First-principles data

When tetragonal TbMnSb2 [P4/nmm] (+2.4% biaxial strain in the (001) plane, other dimensions held) is calculated with r2SCAN (remark: doubtful: the cells may be in different spin or electronic states, so their differences needn't come from the stated change), the energy difference ΔE with respect to the unstrained lattice is -24.68 meV atom⁻¹. We ran PBEsol on MgAlB4 [P6/mmm] and found that its bulk modulus B is 177 GPa. We ran HSE06 on trigonal Nb2Re7 [P-3m1] (remark: doubtful: it includes the strain energy of another functional's geometry) and found that its enthalpy of formation is 0.0 eV per atom. We ran vdW-DF2 on hexagonal VTe2 [P6_3mc] (+2.25% biaxial strain in the (0001) plane) and found that its density of states N(E) averaged over approximately E_F ± 0.2 eV is 0.856 states/eV per atom, its near-E_F spin polarization is 77.34 % and its max. atomic spin moment m_s is 1.541 μB. When cubic Cs2CuSbCl6 is calculated with PBEsol, the Debye temperature from elastic wave velocities is 192.4 K, the elastic tensor component C11 is 53.91 GPa, the elastic tensor component C12 is 24.68 GPa, the elastic tensor component C13 is 30.71 GPa, the elastic tensor component C33 is 46.79 GPa and the elastic tensor component C44 is 14.52 GPa. When Hf3TaSe7Te [P3m1] is calculated with MACE-MPA-0 (machine-learned potential) (remark: doubtful: it includes the strain energy of another functional's geometry), the enthalpy of formation is -1.1 eV per atom. When trigonal ordered Mg0.25Cd0.5Hg0.25S [P3m1] is calculated with PET-OMat-S (machine-learned potential) (remark: without LO-TO splitting), the highest Γ-point phonon frequency is 341 cm^-1. We ran r2SCAN on triclinic ordered Sr0.5Ca0.5Sn2O5 [P1] (remark: doubtful) and found that its harmonic mean of the directional hole effective masses is 2.382 m0. When Mn5FePt2Ni8 [P-1] (-1% biaxial strain in the (001) plane) is calculated with r2SCAN (remark: doubtful), the energy difference ΔE with respect to the unstrained lattice is 2.561 meV atom⁻¹ and the avg. in-plane stress (+ = tension) is -3.365 GPa. When C20H18 [C2] is calculated with r2SCAN+D3(BJ), the atomic volume is 9 Å3/atom. Experimentally, C20H18 (C2) has a volume of 9.16 Å³/atom (130 K, diffraction). When monoclinic Y3PS2 [C2/m] (Immm order) is calculated with r2SCAN, the unit-cell edge length a is 6.823 Å, the unit-cell edge length b is 11.87 Å, the c-axis lattice parameter is 3.945 Å, the ρ_calc is 4.610 g cm⁻³ and the average nearest-neighbor distance is 2.766 Å. We ran LDA on rhombohedral Ni2CuIn4 [R-3m] and found that its calculated E_gap is 0.0 eV. We ran SevenNet-l3i5 (machine-learned potential) on hexagonal close-packed Ni and found that its min. optical phonon freq. at Γ (imag. as negative) is 141.9 cm^-1. We ran LDA on VPtTe4 [P2/m] and found that its density of states N(E) averaged over approximately E_F ± 0.2 eV is 0.670 states/eV per atom, its near-E_F spin polarization is 51.75 % and its max. atomic spin moment m_s is 1.470 μB. When CdMnTe2 [Cm] (-2% biaxial strain in the (001) plane) is calculated with PBEsol, the average electron effective mass is 1.22 m0. When hexagonal La3CuTiSe7 [P6_3] is calculated with PBEsol, the enthalpy of formation is -1.6 eV per atom.